Computed values

r²SCAN+U run on Rb₂CeF₆ [Cmcm, No. 63] finished: volume = 17.4 Å³ per atom
r²SCAN+U+rVV10 run on CoCrBr₄ [P2₁2₁2, No. 18] finished: volume = 25.2 Å³ per atom
GGA-PBE run on Li3Tc2O8 [R-3m] finished: volume = 12.4 Å³ per atom
r²SCAN run on Cr5F12 [P-1] finished: volume = 13.0 Å³ per atom
r²SCAN run on EuYBrF4 [P4/nmm] finished: volume = 18.6 Å³ per atom
r²SCAN run on BaCu₂Sb₂ [I4/mmm, No. 139] finished: volume = 24.2 Å³ per atom
r²SCAN run on Sc₂NbNi₂C₅ [I4/mmm, No. 139] finished: volume = 10.3 Å³ per atom
r²SCAN run on Li₃MnIrO₅ [C2/m, No. 12] finished: volume = 8.9 Å³ per atom
GGA-PBE run on GdMg₃ [Fm3̄m, No. 225] finished: volume = 24.9 Å³ per atom; vs observed: volume 24.41 Å³/atom (diffraction)
r²SCAN run on Al₂SiO₂N₂ [Pm, No. 6] finished: volume = 11.2 Å³ per atom
r²SCAN run on Cr₂V₃Se₆ [P3̄1m, No. 162] finished: volume = 18.9 Å³ per atom
r²SCAN run on lithium nitride [R3m, No. 160] finished: volume = 8.5 Å³ per atom; vs observed: Li3N (P6/mmm): volume 11.36 Å³/atom (diffraction)
r²SCAN+U run on MnCrF3 [Pm-3m] finished: volume = 14.1 Å³ per atom
GGA-PBE run on orthorhombic Ni₃Sb finished: volume = 13.0 Å³ per atom; vs observed: volume 13.02 Å³/atom (diffraction)
r²SCANh run on Na4SiS4 [P-421c] finished: volume = 22.0 Å³ per atom
HSE run on potassium yttrium sulfate [C2/m, No. 12] finished: volume = 16.6 Å³ per atom
r²SCAN+rVV10 run on Hg3SiSe2F6 [P-3m1] finished: volume = 17.6 Å³ per atom
r²SCAN run on beta-erbium disilicate finished: volume = 12.7 Å³ per atom; vs observed: Er2Si2O7 (P21/c): volume 12.69 Å³/atom (diffraction)
GGA-PBE run on WNiP2 [P63/mmc] finished: volume = 13.7 Å³ per atom
r²SCAN run on Sr₄ZrRu₃O₁₂ [P2₁/c, No. 14] finished: volume = 12.5 Å³ per atom
r²SCAN+rVV10 run on yttrium sesquiselenide [Cmmm, No. 65] finished: volume = 28.1 Å³ per atom
GGA-PBE run on B2 IrAl [Pm-3m] finished: volume = 13.7 Å³ per atom
r²SCAN run on Tl₂Cr₉MoS₁₆ [P1̄, No. 2] finished: volume = 18.9 Å³ per atom
r²SCAN run on Na₂Al₂O(BO₃)₂ [P312, No. 149] finished: volume = 11.8 Å³ per atom; vs observed: Na2Al2O(BO3)2 (P-31c): volume 11.78 Å³/atom (diffraction)
r²SCAN run on SrEuNb₂O₆ [Imm2, No. 44] finished: volume = 13.0 Å³ per atom
GGA-PBE run on Ti₃VFe₂P₃ [Amm2, No. 38] finished: volume = 12.7 Å³ per atom
r²SCAN+U run on Mn₄Pd₉O₂₆ [Pnnm, No. 58] finished: volume = 10.1 Å³ per atom
r²SCAN run on ScTiRe [I4mm] finished: volume = 18.2 Å³ per atom
r²SCAN+U run on NiCoAlO₄ [P2/c, No. 13] finished: volume = 9.3 Å³ per atom
GGA-PBE run on DyNi₄In [F4̄3m, No. 216] finished: volume = 14.6 Å³ per atom
LAK run on NaBeP [P6̄m2, No. 187] finished: volume = 17.2 Å³ per atom
r²SCAN run on CeMo₂Fe₁₀ [Immm, No. 71] finished: volume = 13.8 Å³ per atom